Calculated properties

AuSb2 (space group Fm-3m) | PBE (remark: doubtful) | near-Fermi-level density of states (DOS, window half-width ≈ 0.2 eV): 0.328 states/eV per atom
YScIn2N4 (space group Pmm2), +1.6% strain along the [100] axis, no transverse cell relaxation | mBJ (remark: doubtful) | reciprocal of the direction-averaged inverse hole effective mass: 0.784 mₑ
wurtzite SnC (space group P63mc), +1.5% biaxial strain in the (0001) plane | PBE (remark: doubtful) | low-frequency dielectric constant: 14.9
Co3CuTe4 (space group P2/m) | PBE | net spin moment: 0.16 μ_B/atom
Zn8S3Se3Te2 (space group P3m1) | Stillinger-Weber (force field) | average volume per atom: 23.3 Å^3/atom
GeSc2SeTe3 (space group Imm2) | PBEsol | lattice parameter a: 5.710 Å | b-axis lattice constant: 5.802 Å | lattice parameter c: 11.22 Å | crystal density: 5.576 g/cc | average nearest-neighbour interatomic distance: 2.755 Å | shortest center-to-vertex distance in the Ge coordination polyhedron: 2.590 Å
Sr2ZrSnO6 (space group P4/mbm) | PBE | crystal density: 5.732 g/cc | average nearest-neighbour interatomic distance: 2.190 Å | lattice parameter a: 5.790 Å | lattice parameter c: 8.315 Å
Mn2InO4 (space group Fd-3m) | PBE+U | net spin moment: 1.29 μ_B/atom
hexagonal CsMgCl3 | r2SCAN+D4 | calculated energy band gap: 5.88 eV; vs experiment: band gap 8.5 eV
WMo3S6Te2 (space group Imm2), biaxial ε_∥ = -3%, (010) plane | r2SCAN+D3(BJ) | lattice parameter a: 3.153 Å | b-axis lattice constant: 26.74 Å | lattice parameter c: 5.429 Å | crystal density: 6.671 g/cc | average nearest-neighbour interatomic distance: 2.434 Å | shortest center-to-vertex distance in the Te coordination polyhedron: 2.686 Å
Li2TaNbO6 (space group R3), +4.5% biaxial strain in the (0001) plane, other dimensions held | HSE06@PBE | calculated minimum direct band gap: 5.858 eV
GeI4 (space group P-43m) | SCAN | calculated minimum direct band gap: 1.220 eV
Na3V3CrO8 (space group C2/m) | r2SCAN | largest single-site spin moment (m_max): 2.810 μB
TiWAs2 (space group Imm2), biaxial ε_∥ = -1%, (010) plane | PBEsol | E_strain: 2.580 meV per atom | average of the two in-plane principal stresses (tension taken as positive): -2.417 GPa
HfMoO5 (space group C2/m), Cm configuration, 86% heteroatomic pairs | r2SCAN | calculated energy band gap: 2.37 eV
Ge4SSe2Te (space group Pm) | rev-vdW-DF2 | lattice parameter a: 4.476 Å | b-axis lattice constant: 3.915 Å | lattice parameter c: 11.08 Å | crystal density: 5.201 g/cc | average nearest-neighbour interatomic distance: 2.557 Å | cell angle beta (conventional cell): 90.44 deg
Cr3SnO8 (space group C2/m), biaxial ε_∥ = +2.25%, (001) plane | MACE-MPA-0 (machine-learned potential) | average volume per atom: 10.9 Å^3/atom
Ni2Ge (space group Pnma), -1.5% biaxial strain in the (001) plane | PBE | first-shell Ni bond distance (max.): 2.777 Å | lattice strain Δd/d_0 of the (001) planes: 1.605 %
ThPd (space group Pnma), +1.5% biaxial strain in the (001) plane | r2SCAN+D3(BJ)+SOC | near-Fermi-level density of states (DOS, window half-width ≈ 0.2 eV): 0.782 states/eV per atom
Al4NPSb2 (space group R3m), lattice parameters set to Ga4NPSb2 values | PBE | near-Fermi-level density of states (DOS, window half-width ≈ 0.2 eV): 0.157 states/eV per atom
Ag5NiSn2 (space group Pmm2), +1% axial strain in the [100] direction | LDA | lattice parameter a: 4.611 Å | b-axis lattice constant: 5.698 Å | lattice parameter c: 5.074 Å | crystal density: 10.41 g/cc | average nearest-neighbour interatomic distance: 2.776 Å | shortest center-to-vertex distance in the Ni coordination polyhedron: 2.703 Å
h-TiAl2, -2.4% axial strain in the [100] direction | PBE (remark: without LO-TO splitting) | highest-frequency Γ mode without LO–TO splitting: 358 1/cm
WGeSn (space group C2/m) | r2SCAN+SOC | near-Fermi-level density of states (DOS, window half-width ≈ 0.2 eV): 0.250 states/eV per atom
V2Ir3Cu3 (space group P-4m2) | PBEsol | lattice parameter a: 3.687 Å | lattice parameter c: 7.543 Å | crystal density: 14.07 g/cc | average nearest-neighbour interatomic distance: 2.591 Å | shortest center-to-vertex distance in the V coordination polyhedron: 2.574 Å | first-shell V bond distance (max.): 2.703 Å
RbAlPBr (space group Cc), biaxial ε_∥ = +1%, (100) plane | PBEsol | calculated energy band gap: 1.93 eV
Sr2InSbO6 (space group P4/mmm), on the lattice of Ba2InSbO6 | PBEsol | bulk modulus K: 113 GPa
Sn4P3 (space group R-3m) | rev-vdW-DF2 | calculated energy band gap: 0.00 eV
NbNi9Al2 (space group P4/mmm), -0.75% axial strain in the [100] direction | PBEsol | E_strain: 0.428 meV per atom | uniaxial tensile stress (negative in compression): -1.341 GPa
rock-salt TiN (space group Fm-3m), -1% axial strain in the [110] direction | PBEsol | near-Fermi-level density of states (DOS, window half-width ≈ 0.2 eV): 0.401 states/eV per atom | Fermi-surface average of v_F: 7.324 10⁵ m/s | E_strain: 1.331 meV per atom | uniaxial tensile stress (negative in compression): -4.658 GPa
ScTaO4 (space group Cmmm), biaxial ε_∥ = -1.2%, (001) plane | PBE | average volume per atom: 12.0 Å^3/atom
ZnSiS3 (space group Cc), -1.5% axial strain in the [001] direction | PBE | CBM effective mass: 0.50 mₑ
In5PBiSb3 (space group R3m) | PBEsol | average volume per atom: 33.3 Å^3/atom